r2SCAN run on LaYTi2O6 in P4/mmm finished: theoretical density = 5.876 g/cm³, average distance from each atom to its closest neighbor = 2.100 Å, a = 3.901 Å, cell parameter along the c axis = 7.792 Å, mean distance d_avg of the 6 nearest atoms from the Ti site = 1.950 Å
PBEsol run on Mg2Zn2STe3 in Pm, monoclinic finished: a = 7.362 Å, unit-cell parameter b = 4.272 Å, cell parameter along the c axis = 7.508 Å, theoretical density = 4.415 g/cm³, average distance from each atom to its closest neighbor = 2.549 Å, β (conventional cell) = 108.8 deg
PBE run on Zr2HfCN2 in P3m1, trigonal (remark: doubtful: it includes the strain energy of another functional's geometry) finished: formation enthalpy = -1.51 eV atom⁻¹
PBE+U run on Eu2SnBi3 in P63/mmc, hexagonal finished: maximum local spin moment = 6.790 μ_B
PBE run on SnLaSbTe4, ultrathin sheet finished: average distance from each atom to its closest neighbor = 3.121 Å, vertical distance between the top and bottom atoms = 11.13 Å, a = 4.494 Å, mean distance d_avg of the 6 nearest atoms from the La site = 3.234 Å
WC run on In3Al3P5As in Pmm2 finished: directionally averaged hole effective mass (harmonic mean) = 0.252 m0
PBE run on Pt3NiGeSi3 in Pm, +0.75% shear strain between [001] and [010] finished: density of electronic states g(E) within roughly 0.2 eV on either side of the Fermi level = 0.281 states/eV per atom
PBE run on W2Ti2Si3Ge in Pm, monoclinic finished: atomic volume = 15.3 A^3/atom
PBEsol run on NbGeO4 in P2/c, monoclinic finished: atomic volume = 10.4 A^3/atom
PBE run on CaPt5 in P6/mmm, hexagonal finished: density of electronic states g(E) within roughly 0.2 eV on either side of the Fermi level = 0.614 states/eV per atom
PBEsol+U run on Zn2HfSiO6 in R3, rhombohedral finished: atomic volume = 9.6 A^3/atom
PBE run on In4NPSb2 in R3m, rhombohedral, at a pressure of 1 GPa finished: calculated Eg = 0.00 eV
PBEsol run on LaB3O6 in C2/c, +1.2% biaxial strain in the (001) plane finished: atomic volume = 10.5 A^3/atom [expt.: unstrained LaB3O6 (C2/c): volume 10.53 Å³/atom (diffraction)]
PBEsol run on BaZrIr6Si4 in P6/mmm, hexagonal finished: density of electronic states g(E) within roughly 0.4 eV on either side of the Fermi level = 0.370 states/eV per atom
MACE-MPA-0 (machine-learned potential) run on Nb2Si3C5 in P3m1, trigonal (remark: without LO-TO splitting) finished: highest optical phonon frequency at Γ = 782 cm⁻¹
LDA run on Ag2AlGaS4 in I-4 finished: directionally averaged hole effective mass (harmonic mean) = 0.482 m0, shear modulus (VRH average) = 22.63 GPa, Hill-averaged Young's modulus = 62.00 GPa, elastic constant C11 = 101.9 GPa, elastic constant C12 = 72.39 GPa
PBEsol run on SnGe4Se5 in Cm, monoclinic, ε_biax = -3% in the (001) plane finished: strain-induced change in total energy = 12.89 meV per atom, mean in-plane stress σ∥ (positive = tensile) = -2.934 GPa
PET-OMAD-S (machine-learned potential) run on HfZrO4 in Cmmm finished: ΔE relative to Pban = 32.00 meV per atom
LDA run on Pb2BiTaO6 in P4/mmm, tetragonal finished: density of electronic states g(E) within roughly 0.2 eV on either side of the Fermi level = 0.188 states/eV per atom
r2SCAN run on Hf5C2N3 in R-3m finished: density of electronic states g(E) within roughly 0.2 eV on either side of the Fermi level = 0.209 states/eV per atom
PBEsol run on Si5Ge3 in P-43m, cubic, ε_biax = -2% in the (110) plane finished: strain-induced change in total energy = 10.37 meV per atom, mean in-plane stress σ∥ (positive = tensile) = -3.959 GPa
r2SCAN+rVV10 run on Zr5SiN8 in F-43m, cubic finished: CBM effective mass = 0.31 m0
optB88-vdW run on ZrNb5N6 in Cmmm, orthorhombic, at a pressure of 12 GPa finished: atomic volume = 10.8 A^3/atom
GLLB-SC run on SnSiO4 in Cmmm, on the lattice of GeSiO4 finished: CBM effective mass = 0.41 m0
rev-vdW-DF2 run on CrVO3 in R3c, rhombohedral finished: calculated Eg = 0.00 eV
PBE run on alpha-HFeO2, ε_biax = +2% in the (010) plane finished: calculated Eg = 0.39 eV
PBEsol run on CdSiSb2 in P4/mmm finished: density of electronic states g(E) within roughly 0.2 eV on either side of the Fermi level = 0.473 states/eV per atom
PBE run on La2NiSnO6 in P21/c, monoclinic finished: a = 5.655 Å, unit-cell parameter b = 5.821 Å, cell parameter along the c axis = 9.808 Å, theoretical density = 6.896 g/cm³, average distance from each atom to its closest neighbor = 2.156 Å, β (conventional cell) = 124.7 deg
PBEsol run on TiN (titanium(III) nitride), keeping the ZrN lattice (remark: doubtful) finished: elastic constant C11 = 152.4 GPa
PBEsol run on Nb2O5 (niobia) in Pbam, orthorhombic, uniaxial strain ε = +1% along [010] (remark: without LO-TO splitting) finished: highest optical phonon frequency at Γ = 980 cm⁻¹ [expt.: unstrained Nb2O5 (H, P2/m): highest zone-centre phonon 995 cm⁻¹ (298 K)]
PET-MAD-S 1.6 (machine-learned potential) run on Si2GeO6 in C2, monoclinic, ε_biax = -1.5% in the (001) plane finished: strain-induced change in total energy = 1.594 meV per atom, mean in-plane stress σ∥ (positive = tensile) = -1.326 GPa
r2SCAN run on TaTi2VO8 in Cm, monoclinic finished: mean distance d_avg of the 6 nearest atoms from the Ta site = 1.991 Å